CsV3O6(SeO3)2 (P63): theory against experiment

Volume
- calculated, r2SCAN+U: 14.32 Å³/atom
- calculated, r2SCAN meta-GGA: 14.32 Å³/atom
- measured: 14.33 Å³/atom (298 K, diffraction)